At the GW (G0W0@r2SCAN) level, ZrTi2Ni3Si3 (P3m1) (-1.5% biaxial strain in the (0001) plane) shows a computed band gap Eg of 1.28 eV. At the hybrid DFT (HSE06) level, BaMgPd2Al2 (P-3m1) shows a computed band gap Eg of 0.00 eV. According to optB86b-vdW, BaLuTe2 (P4/mmm) (same cell size and shape as BaLaTe2) has a computed band gap Eg of 0.00 eV. At the DFT (LDA) level, GaScIn2N4 (I4/mmm) (8 GPa) shows a computed band gap Eg of 0.99 eV. At the HSE12 level, delta′-NbN (P63/mmc) (-1.6% uniaxial strain along [0001]) shows a computed band gap Eg of 0.00 eV. As measured, unstrained NbN (δ, cubic, Fm-3m) has a band gap of 0 eV (a metal, no gap). According to hybrid DFT (HSE06), CdHgTe2 (R3m) has a computed band gap Eg of 0.52 eV. According to hybrid DFT (HSE06), CsCa4As3 (P4/mmm) has a computed band gap Eg of 1.16 eV. According to MS0, ZrAuCl6 (P-1) has a computed band gap Eg of 0.00 eV. According to HISS, Ca4MgTe5 (Immm) (+2% (001) biaxial strain) has a computed band gap Eg of 2.73 eV. According to hybrid DFT (HSE06), zinc-blende SiGe (F-43m) (+1% biaxial strain in the (111) plane) has a computed band gap Eg of 1.08 eV. Experimentally, Si0.5Ge0.5 (alloy, amorphous) has an optical gap of 1.43 eV (film, hydrogenated a-Si,Ge:H, about 50 at.% Ge, magnetron sputtered, Tauc plot). According to HISS, Pd5In (P-62m) has a computed band gap Eg of 0.00 eV. According to HSE06+D3(BJ), HfSn2Te6 (P-3m1) (-1% (0001) biaxial strain) has a computed band gap Eg of 0.00 eV. According to vdW-DF-C09, D019 MoCo3 (P63/mmc) has a computed band gap Eg of 0.00 eV. According to r2SCAN+D4+SOC, La6Sb2Se3S (C2) has a computed band gap Eg of 0.00 eV. According to hybrid DFT (HSE06), In7P2AsSb4 (R3m) has a computed band gap Eg of 0.00 eV. According to PBEsol+U, MgVO3 (Cmcm) (uniaxial strain ε = -3% along [001]) has a computed band gap Eg of 2.58 eV. At the PBEsol+SOC level, Sr2RhAg (P4/mmm) shows a computed band gap Eg of 0.00 eV. According to r2SCANh, HgSe (Pnma) (-2.25% (100) biaxial strain) has a computed band gap Eg of 0.81 eV. In experiments on unstrained HgSe (F-43m), the band gap is 0.0 eV (zero-gap material). According to hybrid DFT (HSE06), NbRh2Sn (I4/mmm) has a computed band gap Eg of 0.00 eV. According to mBEEF, LaYAuGe (Amm2) has a computed band gap Eg of 0.00 eV. At the DFT (PBEsol) level, Fe8Ga2AlZn (P-1) shows a computed band gap Eg of 0.00 eV. At the BLYP level, Au2AgAl (R-3m) shows a computed band gap Eg of 0.00 eV. At the optB88-vdW level, LaNiO3 (Imma) (+1.5% shear strain between [010] and [001]) shows a computed band gap Eg of 0.00 eV. Experiment gives unstrained LaNiO3 (R-3c) a band gap of 0 eV (a metal, no gap). According to rSCAN, K2RbTlI4 (P2/m) has a computed band gap Eg of 3.86 eV.